DFT results

1. CaMnBi2 (P4/nmm), -3% biaxial strain in the (110) plane: LDA (VWN) N(E) within ~0.2 eV of EF 0.443 states/eV per atom, maximum local spin moment 3.472 μ_B [experiment: unstrained CaMnBi2 (P4/nmm): ordered moment 3.73 μB (for Mn, 10 K, neutron powder diffraction)]
2. tantalum platinum selenide TaPtSe4 (P2/m): PBE+D3(BJ) N(E) within ~0.2 eV of EF 0.561 states/eV per atom
3. WPt intermetallic (Cmmm), in the WAg lattice: PBEsol N(E) within ~0.2 eV of EF 1.226 states/eV per atom, mean carrier speed at the Fermi energy 4.439 10⁵ m/s
4. PtCu2 intermetallic (C2/m): LDA N(E) within ~0.2 eV of EF 0.414 states/eV per atom
5. FeCo2Cu intermetallic (P4/mmm): LDA N(E) within ~0.2 eV of EF 0.864 states/eV per atom, mean carrier speed at the Fermi energy 2.923 10⁵ m/s, spin polarization near the Fermi level -30.73 %, maximum local spin moment 2.456 μ_B
6. yttrium tantalum copper silicide YTaCu2Si4 (P4mm): LAK N(E) within ~0.2 eV of EF 0.262 states/eV per atom
7. Zr4Al3 intermetallic (P6/mmm), biaxial ε∥ = -1.2%, (0001) plane: LAK N(E) within ~0.2 eV of EF 0.442 states/eV per atom
8. Gd2AuSn4 intermetallic (P-4m2), in the Gd2AuBi4 lattice: PW91 (remark: doubtful) N(E) within ~0.2 eV of EF 0.458 states/eV per atom, spin polarization near the Fermi level -2.97 %
9. TaPbSe2S2, sheet: PW91 N(E) within ~0.2 eV of EF 0.421 states/eV per atom
10. Ag3Ni2In intermetallic (P-6m2), biaxial ε∥ = +1%, (0001) plane: r²SCAN N(E) within ~0.2 eV of EF 0.580 states/eV per atom, half-trace of the in-plane stress tensor (compression negative) 1.565 GPa
11. SnCdSTe (P4/mmm), at p = 4 GPa: r²SCAN N(E) within ~0.2 eV of EF 0.152 states/eV per atom, mean carrier speed at the Fermi energy 7.592 10⁵ m/s
12. RuRh intermetallic (R-3m): optB88-vdW N(E) within ~0.2 eV of EF 1.101 states/eV per atom, mean carrier speed at the Fermi energy 5.940 10⁵ m/s
13. TaVSe5 (I4mm): PBE N(E) within ~0.2 eV of EF 0.665 states/eV per atom
14. Cu2BiSb (P-6m2), -1% biaxial strain in the (0001) plane: PBE N(E) within ~0.2 eV of EF 0.419 states/eV per atom, mean carrier speed at the Fermi energy 7.916 10⁵ m/s, E(ε) − E(0) 2.224 meV/atom
15. TaNbNi6 intermetallic (Pmm2), biaxial ε∥ = +0.75%, (100) plane: WC N(E) within ~0.2 eV of EF 0.660 states/eV per atom
16. platinum molybdenum telluride PtMoTe4 (P-6m2), +2% biaxial strain in (0001), no Poisson relaxation: LDA N(E) within ~0.2 eV of EF 0.548 states/eV per atom
17. SnSi2C3 (P3m1): PBE N(E) within ~0.2 eV of EF 0.294 states/eV per atom
18. Hf4C3N (R-3m), biaxial ε∥ = -0.5%, (0001) plane: r²SCAN N(E) within ~0.2 eV of EF 0.143 states/eV per atom
19. tungsten vanadium oxide WVO4 (Cmmm): PBE N(E) within ~0.2 eV of EF 0.444 states/eV per atom, spin polarization near the Fermi level 60.09 %, maximum local spin moment 1.679 μ_B
20. Si5C3 (Pm), at p = 3 GPa: SCAN N(E) within ~0.2 eV of EF 0.220 states/eV per atom
21. Ru5Pt (P-6m2): PBEsol N(E) within ~0.2 eV of EF 0.902 states/eV per atom
22. As2Sb2SeSTe4 (Imm2): PBEsol (remark: doubtful) N(E) within ~0.2 eV of EF 0.623 states/eV per atom
23. CaMnSi (P4/nmm), +1.5% uniaxial strain along [001], other dimensions held: LDA N(E) within ~0.2 eV of EF 0.749 states/eV per atom, spin polarization near the Fermi level -5.73 %, maximum local spin moment 1.895 μ_B [experiment: unstrained CaMnSi (P4/nmm): ordered moment 3.27 μB (powder, for Mn, neutron diffraction)]
24. TaTe2 (R-3m), -3% uniaxial strain along [11-20]: LDA N(E) within ~0.2 eV of EF 0.684 states/eV per atom, mean carrier speed at the Fermi energy 4.725 10⁵ m/s, E(ε) − E(0) 7.236 meV/atom, uniaxial stress (tension positive) -3.061 GPa
25. RuCuAl2 intermetallic (Cmme), [010]–[001] shear strain: +3%: PBE N(E) within ~0.2 eV of EF 0.490 states/eV per atom, E(ε) − E(0) 3.031 meV/atom, σ_shear 2.383 GPa
26. indium antimonide InSb, nanosheet: LDA+SOC (remark: doubtful) N(E) within ~0.2 eV of EF 0.511 states/eV per atom
27. TaW2Nb intermetallic (Pmmm): PBE N(E) within ~0.2 eV of EF 0.679 states/eV per atom, mean carrier speed at the Fermi energy 6.568 10⁵ m/s
28. palladium nickel silicide PdNiSi2 (P4mm), at p = 3 GPa: optB88-vdW N(E) within ~0.2 eV of EF 0.276 states/eV per atom, mean carrier speed at the Fermi energy 6.520 10⁵ m/s
29. Sc4IrPtGa2 (R-3m), -0.8% biaxial strain in the (0001) plane: PBE N(E) within ~0.2 eV of EF 0.484 states/eV per atom
30. Co2Ni3Cu2 intermetallic (Cm): r²SCAN N(E) within ~0.2 eV of EF 0.894 states/eV per atom, spin polarization near the Fermi level -67.25 %, maximum local spin moment 1.979 μ_B
31. hafnium iron germanide HfFeGe (P-62m): PBE N(E) within ~0.2 eV of EF 0.578 states/eV per atom
32. CuZr intermetallic (Pm-3m): LDA+SOC (remark: doubtful: the average over energy may be far from the value at the Fermi level itself, and can even change the other way) N(E) within ~0.2 eV of EF 1.355 states/eV per atom